First-principles data

## ZnSe [R3m], on the lattice of ZnS
mBJ results
hole effective mass (harmonic mean over directions): 0.412 m0
observed: unstrained ZnSe (F-43m): hole mass 0.6 m_e (density-of-states)

## GeSnS2Se2, sheet
GGA-PBEsol results
hole effective mass (harmonic mean over directions): 0.413 m0

## SnYSbTe$_{4}$, nanosheet, on the lattice of SnBiSbTe4
GGA-PBE results
hole effective mass (harmonic mean over directions): 0.220 m0

## TaNbV$_{2}$O$_{10}$ [Amm2]
PW91 results
hole effective mass (harmonic mean over directions): 1.771 m0

## Zn2SnSiO6 [R3], +2.4% biaxial strain in the (0001) plane, other dimensions held
GGA-PBEsol results
hole effective mass (harmonic mean over directions): 2.961 m0
strain energy per atom: 15.90 meV/atom
mean in-plane stress σ$_{∥}$ (positive = tensile): 10.22 GPa

## Ga$_{3}$AlN$_{4}$ [Pm], +2.4% uniaxial strain along [010]
vdW-DF-C09 results
hole effective mass (harmonic mean over directions): 0.575 m0

## Mg$_{2}$Cd$_{3}$Zn$_{3}$O$_{8}$ [P3m1], -1.2% uniaxial strain along [0001]
DFT-LDA results
hole effective mass (harmonic mean over directions): 0.700 m0
strain energy per atom: 0.586 meV/atom
σ (uniaxial, tension positive): -1.174 GPa

## rock-salt CaSe, at 0.5 GPa
DFT-LDA results
hole effective mass (harmonic mean over directions): 0.370 m0

## Li$_{2}$TaNbO$_{6}$ [R$\bar{3}$]
GGA-PBE results
hole effective mass (harmonic mean over directions): 1.792 m0

## CdMnSSe [P3m1], spins ferromagnetic
TPSS results
hole effective mass (harmonic mean over directions): 0.240 m0
maximum local spin moment: 4.375 μB

## HfPtS$_{4}$ [P2/m]
DFT-LDA results
hole effective mass (harmonic mean over directions): 0.551 m0

## LaBiScAlO$_{6}$ [I$\bar{4}$]
GGA-PBEsol results
hole effective mass (harmonic mean over directions): 1.199 m0

## 3R-WS2 [R3m], -3.6% biaxial strain in the (0001) plane
MS2 results
hole effective mass (harmonic mean over directions): 0.817 m0
observed: WS2 (single layer, P63/mmc): hole mass 0.4 m_e (monolayer, film, 110 K, ARPES)

## Cs$_{4}$InNbBr$_{12}$ [R$\bar{3}$m], +1.6% uniaxial strain along [11-20], other dimensions held
GGA-PBE results
remark: doubtful
hole effective mass (harmonic mean over directions): 2.291 m0

## Li6O2ClBr [P4/mmm], +1% biaxial strain in the (001) plane
GGA-PBEsol results
remark: doubtful
hole effective mass (harmonic mean over directions): 1.122 m0

## zinc-blende GaAs [F-43m]
TASK results
hole effective mass (harmonic mean over directions): 0.154 m0
observed: hole mass 0.5 m_e (averaged)